Calculated properties

Task: estimate the HSE result for orthorhombic TiRhNiCu in Pmmm.
Answer: density of states within about 0.2 eV of the Fermi level 0.180 states/eV per atom, mean Fermi velocity 4.161 10⁵ m/s, shear modulus (Hill average) 94.90 GPa, Young's modulus (Hill average) 246.3 GPa, Poisson's ratio (Hill average) 0.298 and longitudinal speed of sound in a polycrystal 6.052 km/s

Q: What does GGA-PBEsol give for CrB-type YSi in Cmcm ((100) plane strained biaxially by +1.5%)?
A: The volume is 21.5 Å³/atom.

Experimentally, NiSi (Pnma) has a formation enthalpy of -85.772 kJ/mol.
Task: estimate the r²SCAN result for hexagonal NiSi in P6₃/mmc.
Answer: formation energy 0.03 eV/atom

Q: What does HSE give for cubic MnPb in P2₁3 (remark: without LO-TO splitting)?
A: The highest zone-center phonon is 136 cm-1.

Q: What does r2SCAN+D3(BJ) give for tetragonal BSi₂As in I4̄2d ((001) plane strained biaxially by +0.75%)?
A: The energy relative to the unstrained cell is 1.322 meV/atom and the mean in-plane stress, positive in tension is 1.746 GPa.

Task: estimate the r²SCAN result for orthorhombic InAl₂P₂As in Imm2.
Answer: electron effective mass 0.34 m_e

Task: estimate the vdW-DF-C09 result for monoclinic Ba₂LaNbO₆ in C2/m (+1% uniaxial deformation along [010]).
Answer: energy relative to the unstrained cell 0.722 meV/atom and uniaxial stress, positive in tension 1.436 GPa

As measured, unstrained BAs (F-43m) has a volume of 13.63 Å³/atom (diffraction).
Q: What does r²SCAN give for cubic BAs in F4̄3m (+1.5% uniaxial deformation along [001])?
A: The volume is 13.8 Å³/atom.

As measured, Li2ZrO3 (C2/c) has a formation enthalpy of -1762 kJ/mol (298 K, Kubaschewski's thermochemical tables).
Task: estimate the GGA-PBEsol result for Li2ZrO3 in Cmmm.
Answer: formation energy -2.80 eV/atom

Task: estimate the AM05 result for orthorhombic TaNb₂MoP₄ in Pmm2.
Answer: density of states within about 0.2 eV of the Fermi level 0.335 states/eV per atom

Q: What does GGA-PBEsol give for VRu2 in Immm (+0.8% biaxial strain in the (100) plane)?
A: The lowest optical phonon at the zone centre (negative if imaginary) is 84.52 cm⁻¹.

Task: estimate the DFT-LDA result for tetragonal AgCuIn₂S₄ in I4̄ (remark: doubtful: it includes the strain energy of another functional's geometry).
Answer: formation energy -0.56 eV/atom

Task: estimate the GGA-PBEsol result for rhombohedral CsRb₂PF₆ in R3.
Answer: lowest optical phonon at the zone centre (negative if imaginary) 54.74 cm⁻¹, mean electronic relative permittivity 2.314, long-wavelength refractive index (mean over directions) 1.521 and birefringence (extraordinary less ordinary index) -0.041

Task: estimate the GGA-PBEsol result for triclinic Ba₂Sr₂Ti₂Te₇Se in P1.
Answer: volume 34.2 Å³/atom

Q: What does DFT-LDA give for Ti4Ru3Ag in Pmmm?
A: The density of states within about 0.2 eV of the Fermi level is 0.696 states/eV per atom.

Task: estimate the GGA-PBEsol result for tetragonal YCu₂GeAs in I4mm.
Answer: formation energy -0.54 eV/atom

Task: estimate the GFN1-xTB (tight binding) result for tetragonal AgCu₂Br₄ in I4̄ (at the lattice parameters of AgCu₂I₄).
Answer: calculated band gap 0.00 eV

Q: What does HSE give for monoclinic Mn₆Bi₃Se₂S in C2/m (remark: not the ground state)?
A: The volume is 22.5 Å³/atom.

Q: What does HSE give for tetragonal BaMgAu₂Ga in I4̄m2?
A: The calculated band gap is 0.00 eV.

Q: What does optB88-vdW give for tetragonal Cd₂OTe in I4̄2d ((001) plane strained biaxially by +1.5%)?
A: The density of states within about 0.2 eV of the Fermi level is 0.155 states/eV per atom.

Q: What does r2SCAN+rVV10 give for Al6Ge5 in R-3c?
A: The formation energy is 0.04 eV/atom.

Task: estimate the HSE result for cubic Li₃TaSe₄ in P4̄3m.
Answer: formation energy -1.17 eV/atom

Task: estimate the SevenNet-0 (machine-learned potential) result for tetragonal CoNiSn₄ in P4/mmm.
Answer: volume 20.5 Å³/atom

Q: What does GGA-PBEsol give for tetragonal Pb₂AlNbO₆ in P4/mmm?
A: The bulk modulus is 185 GPa.

Q: What does r²SCAN give for orthorhombic Cs₂Li₂ZrSe₄ in C222?
A: The formation energy is -1.55 eV/atom.

Q: What does DFT-LDA give for monoclinic Ba₂LaTaO₆ in C2/m?
A: The volume is 15.5 Å³/atom.

Q: What does PET-OMAD-S (machine-learned potential) give for rhombohedral In₂Ga₂P₃Sb in R3m?
A: The shear modulus (Hill average) is 31.16 GPa, the Young's modulus (Hill average) is 80.13 GPa, the elastic constant C11 is 107.9 GPa, the elastic constant C12 is 40.39 GPa, the elastic constant C13 is 35.40 GPa and the elastic constant C33 is 122.7 GPa.

Task: estimate the GAM result for NaLi2AsBr6 in R-3 (remark: doubtful: it includes the strain energy of another functional's geometry).
Answer: formation energy -1.08 eV/atom

Task: estimate the HSE result for cubic Tl₃VSe₄ in I4̄3m ((111) plane strained biaxially by +3%).
Answer: calculated band gap 2.29 eV

Q: What does HSE03 give for Ti4RuCu in P4/mmm?
A: The calculated band gap is 0.00 eV.

In experiments on unstrained MoO3 (phase not stated), the static permittivity is 12 (77 K, at 10 kHz).
Task: estimate the r²SCAN result for β′-MoO3 in P21/c (+6.75% shear strain between [010] and [001]).
Answer: static dielectric constant 35.9

Task: estimate the optB86b-vdW result for monoclinic Ta₆C₅ in C2/m (remark: doubtful: it includes the strain energy of another functional's geometry).
Answer: formation energy -0.71 eV/atom